Q: What does HSE03 give for Mo4ReS9Te (Cm) (-0.8% biaxial strain in the (001) plane)?
A: The highest spin magnetic moment among all atomic sites is 0.569 Bohr magnetons.

Q: What does HSE06 hybrid DFT give for CoAl2SO8 (Cmmm) (-1.6% biaxial strain in the (001) plane)?
A: The highest spin magnetic moment among all atomic sites is 0.871 Bohr magnetons and the ⟨σ∥⟩ (tension positive) is -8.103 GPa.

Task: estimate the DFT (PBEsol) result for Co2Pt (C2/m) (spins parallel).
Answer: highest spin magnetic moment among all atomic sites 1.774 Bohr magnetons, density of states N(E) averaged over approximately EF ± 0.4 eV 0.999 states/eV per atom and spin polarisation near the Fermi level -56.17 %

Q: What does HSE06+D3(BJ) give for VZr2Pt2S10 (P-3m1)?
A: The highest spin magnetic moment among all atomic sites is 1.204 Bohr magnetons.

Experiment gives NaCrSe2 (R-3m) an ordered moment of 2.36 μB (for Cr, powder neutron diffraction).
Q: What does optPBE-vdW give for NaCrSe2 (P-3m1)?
A: The highest spin magnetic moment among all atomic sites is 2.998 Bohr magnetons, the MAE per atom (> 0 for easy axis) is 0.007 meV/atom, the MAE per unit volume (positive for easy-axis anisotropy) is 0.052 MJ/m³ and the orbital magnetic moment μL of the most magnetic species is 0.003 Bohr magnetons.

Task: estimate the WC result for Y3Ni2MnAl3 (P-62m) (spins 120° spiral).
Answer: highest spin magnetic moment among all atomic sites 2.638 Bohr magnetons

Q: What does DFT (PBEsol) give for LuCoGaO4 (Cm) (at 3 GPa)?
A: The highest spin magnetic moment among all atomic sites is 2.295 Bohr magnetons.

Task: estimate the HSE06 hybrid DFT result for BiNi2GaO6 (R3) (-2.4% biaxial strain in the (11-20) plane).
Answer: highest spin magnetic moment among all atomic sites 1.688 Bohr magnetons, strain energy 10.24 meV/atom and ⟨σ∥⟩ (tension positive) -6.712 GPa

Q: What does r2SCAN meta-GGA give for PbMnO2 (R-3m)?
A: The highest spin magnetic moment among all atomic sites is 4.510 Bohr magnetons.

Q: What does r2SCAN meta-GGA give for Ba2MnZnO2SeS (P3m1) (spins alternating (0001) planes)?
A: The highest spin magnetic moment among all atomic sites is 4.373 Bohr magnetons and the energy relative to the FM-initialized state is 0.01 meV per Mn atom.

Q: What does HLE16 give for CuMnPO5 (P-1)?
A: The highest spin magnetic moment among all atomic sites is 4.076 Bohr magnetons.

Q: What does HSE06 hybrid DFT give for RuAlO4 (P2_1/c) (remark: doubtful: a missing or small moment may come from starting with too little spin, or none)?
A: The highest spin magnetic moment among all atomic sites is 0.733 Bohr magnetons.

Task: estimate the DFT-LDA result for K2FeSe2O6 (R-3m).
Answer: highest spin magnetic moment among all atomic sites 3.530 Bohr magnetons

Task: estimate the mBEEF result for Cs3RbRhO4 (Cm) (+3.6% shear strain between [010] and [100]).
Answer: highest spin magnetic moment among all atomic sites 1.622 Bohr magnetons

Measurements on CsNiF3 (P63/mmc) find an ordered moment of 2.26 μB (for Ni, neutron diffraction).
Task: estimate the r2SCAN meta-GGA result for hexagonal caesium nickel fluoride (P6_3/mmc) (spins alternating (0001) planes).
Answer: highest spin magnetic moment among all atomic sites 1.737 Bohr magnetons and relative energy E_rel (FM-initialized state taken as zero) 8.64 meV per Ni atom

Task: estimate the CAM-B3LYP result for CuAs2O6 (P-1) (-2.4% uniaxial strain along [010], other dimensions held).
Answer: highest spin magnetic moment among all atomic sites 0.728 Bohr magnetons

As measured, NiMoO4 (C2/m) has an ordered moment of 1.62 μB (for Ni, 1.5 K, neutron powder diffraction).
Task: estimate the DFT (PBEsol) result for wolframite-type nickel(II) molybdate (P2/c) (spins 120° spiral).
Answer: highest spin magnetic moment among all atomic sites 1.379 Bohr magnetons and energy relative to the FM-initialized state -47.26 meV per Ni atom

Task: estimate the PBEsol+SOC result for GdAgS2 (I4_1md).
Answer: highest spin magnetic moment among all atomic sites 6.703 Bohr magnetons and maximum on-site orbital magnetic moment (absolute value) 0.040 Bohr magnetons

Task: estimate the HISS result for SnMn2SeS2 (C2/m) (remark: not the ground state).
Answer: highest spin magnetic moment among all atomic sites 4.238 Bohr magnetons

In experiments on unstrained BiFeO3 (R3c), the ordered moment is 3.8 μB (for Fe, approximate).
Q: What does r2SCAN+rVV10 give for bismuth iron oxide (BiFeO3) (P4mm) (+3% uniaxial strain along [100])?
A: The highest spin magnetic moment among all atomic sites is 3.940 Bohr magnetons, the strain energy is 5.306 meV/atom and the stress along the uniaxial loading direction (positive for tension) is 4.507 GPa.

Task: estimate the HSE06+D3 result for α-oxygen (+2% uniaxial strain along [010], other dimensions held).
Answer: highest spin magnetic moment among all atomic sites 0.831 Bohr magnetons

Task: estimate the SCAN result for VTiTaO6 (P4_2nm).
Answer: highest spin magnetic moment among all atomic sites 1.761 Bohr magnetons

Task: estimate the DFT (PBEsol) result for MnF6 (R-3).
Answer: highest spin magnetic moment among all atomic sites 1.085 Bohr magnetons

Task: estimate the HSE06 hybrid DFT result for CoPtMn2 (I-4m2).
Answer: highest spin magnetic moment among all atomic sites 4.208 Bohr magnetons